SnBr₂ (space group Pnma, orthorhombic) ([001] axis strained uniaxially by +3%) was studied in rev-vdW-DF2, where its energy relative to the unstrained cell equals 0.646 meV/atom and its uniaxial stress, positive in tension equals 0.213 GPa.
NiCr₂TiO₆ (space group R3, rhombohedral) was studied in r2SCAN-L (remark: doubtful: it includes the strain energy of another functional's geometry), where its formation energy equals -2.3 eV per atom.
ScTi₄Tl₅ (space group P4/mmm, tetragonal) was studied in DFT-PBEsol (remark: doubtful), where its density of states within about 0.2 eV of the Fermi level equals 0.937 states/eV per atom and its largest spin moment on one atom equals 0.000 μB.
AlAu₃O₆ (space group C2/m, monoclinic) ([010] axis strained uniaxially by -0.5%) was studied in DFT-PBEsol, where its volume equals 12 Å³ per atom.
ZrTiS4 (space group I-4) was studied in DFT-PBEsol, where its static dielectric constant equals 10.
Within DFT-PBEsol, BaO₆ (space group C2/c, monoclinic) (sheared by +3.6% between the [001] and [010] axes) is found to have a density of states within about 0.4 eV of the Fermi level of 0.730 states/eV per atom, an energy relative to the unstrained cell of 0.996 meV/atom and a shear stress of 0.655 GPa.
Within DFT-r2SCAN, MnFe₆Ge (space group P6̄m2, hexagonal) (uniaxial strain ∥ [112̄0]: +3.6%, transverse dimensions constant) is found to have a spin polarisation near the Fermi level of -38.05 %, a largest spin moment on one atom of 3.618 μB, an energy relative to the unstrained cell of -30.51 meV/atom and a uniaxial stress, positive in tension of 4.571 GPa.
Within DFT-r2SCAN, Lu₃O (space group P6₃/mcm, hexagonal) is found to have a lattice constant a of 5.978 Å, a lattice constant c of 5.552 Å, a density of 10.46 g/cm³, a mean distance to the nearest neighbour of 2.362 Å, a shortest distance from Lu to its first shell of neighbours of 2.362 Å and a longest distance from Lu to its first shell of neighbours of 2.362 Å.
Rb₂MnBr₄ (space group Fmmm, orthorhombic) ([001] axis strained uniaxially by +1%) was studied in DFT-HSE06, where its largest spin moment on one atom equals 4.511 μB.
Within DFT-PBEsol, TiNbO₄ (space group I4̄m2, tetragonal) (sheared by +6.75% between the [100] and [001] axes) is found to have a density of states within about 0.2 eV of the Fermi level of 0.594 states/eV per atom, a spin polarisation near the Fermi level of 51.98 %, a largest spin moment on one atom of 0.393 μB, an energy relative to the unstrained cell of 5.125 meV/atom and a shear stress of 2.132 GPa.
FeCo3 (space group P4/mmm) was studied in MEAM (force field), where its volume equals 11 Å³ per atom.
PbHfN₂O₈ (space group P3̄, trigonal) was studied in RPA@r2SCAN, where its formation energy equals -0.9 eV per atom.
ScNbO₄ (space group Cmmm, orthorhombic) was studied in DFT-PBEsol, where its calculated smallest direct gap equals 2.226 eV. Measurements on ScNbO4 (P2/c) find an optical gap of 4.8 eV (from a fit with excitons, not a Tauc plot, at room temperature, by diffuse reflectance, on a powder).
Within DFT-PBEsol, Mo₂Al₃ (space group I4/mmm, tetragonal) (biaxial ε∥ = -1.2%, (001) plane) is found to have a density of states within about 0.2 eV of the Fermi level of 0.571 states/eV per atom, an energy relative to the unstrained cell of 3.448 meV/atom and a mean in-plane stress, positive in tension of -2.676 GPa.
Within DFT-PBEsol, Tl2CuMnCl6 (space group C2/m) (spins 120° spiral) (remark: doubtful) is found to have an energy relative to the parallel start of 79.49 meV per Mn atom.
Within TM, Sr4Sn3Si (space group Pmm2) (+3% uniaxial strain along [001], other dimensions held) is found to have a density of states within about 0.2 eV of the Fermi level of 0.472 states/eV per atom.
Within PET-OMat-S+D3(BJ) (machine-learned potential), Ga₂S₃ (space group I4₁md, tetragonal) ([001] axis strained uniaxially by -1%) is found to have an energy relative to the unstrained cell of 0.356 meV/atom and a uniaxial stress, positive in tension of -0.469 GPa.
Cu₅Ga (space group Cmmm, orthorhombic) was studied in PBEsol+SOC, where its density of states within about 0.2 eV of the Fermi level equals 0.319 states/eV per atom.
Within DFT-PBEsol, rhombohedral LaAlO₃ (biaxial ε∥ = +2%, (101̄0) plane) is found to have a calculated smallest direct gap of 3.774 eV. Experiment gives unstrained LaAlO3 (R-3c) a band gap of 5.6 eV (single crystal, optical measurement).
Within rMGGAC, InAlSe2 (space group Cm) is found to have a calculated band gap of 0.9 eV.
Within DD-RSH-CAM, Pb₂SiO₄ (space group Pnma, orthorhombic) (7.5 GPa) is found to have a calculated smallest direct gap of 4.825 eV.
rhombohedral BiAlO₃ (space group R3c, rhombohedral) (biaxial ε∥ = +0.5%, (112̄0) plane) was studied in r2SCAN+D4, where its calculated smallest direct gap equals 3.558 eV.
Within DFT (LDA), Y₂Ir₆Al (space group C2/m, monoclinic) is found to have a calculated band gap of 0.0 eV.
Within MS0, a 2D sheet of Sn₂PtS₆ is found to have a formation energy of -0.4 eV per atom.
ordered NbPd₂In₀.₅Ga₀.₅ (space group Pmmm, orthorhombic) was studied in DFT-PBEsol, where its formation energy equals -0.4 eV per atom.
V₂Pt₃S₆Se₄ (space group P3m1, trigonal) was studied in r2SCAN+D3(BJ), where its volume equals 19 Å³ per atom.
BaSn₂Te₃ (space group P3̄m1, trigonal) (ordered P3m1 structure with 33% unlike-atom pairs) was studied in DFT-HSE06, where its volume equals 36 Å³ per atom.
GdSn₃ (space group P4/mmm, tetragonal) ([110] axis strained uniaxially by -1.5%) was studied in DFT (LDA), where its density of states within about 0.4 eV of the Fermi level equals 0.467 states/eV per atom and its largest spin moment on one atom equals 7.277 μB.
Within LAK, BeHg₃STe₃ (space group Pmm2, orthorhombic) (remark: doubtful: so small a gap may close between the k-points) is found to have a median energy of the optical transitions of 3.279 eV.
Within MACE-MPA-0 (machine-learned potential), Ba2AlSnAs (space group P21/m) is found to have a shear modulus (Hill average) of 12.84 GPa, a Young's modulus (Hill average) of 32.73 GPa, a Poisson's ratio (Hill average) of 0.275, a longitudinal speed of sound in a polycrystal of 3.030 km/s, a transverse speed of sound in a polycrystal of 1.688 km/s and an elastic Debye temperature of 168.7 K.
MoPd₅Te (space group P4/mmm, tetragonal) was studied in DFT-r2SCAN, where its density of states within about 0.4 eV of the Fermi level equals 0.886 states/eV per atom.
Within DFT-PBEsol, Pt₆ZnSb (space group P4/mmm, tetragonal) (biaxial ε∥ = -2.4%, (001) plane) is found to have a volume of 15 Å³ per atom.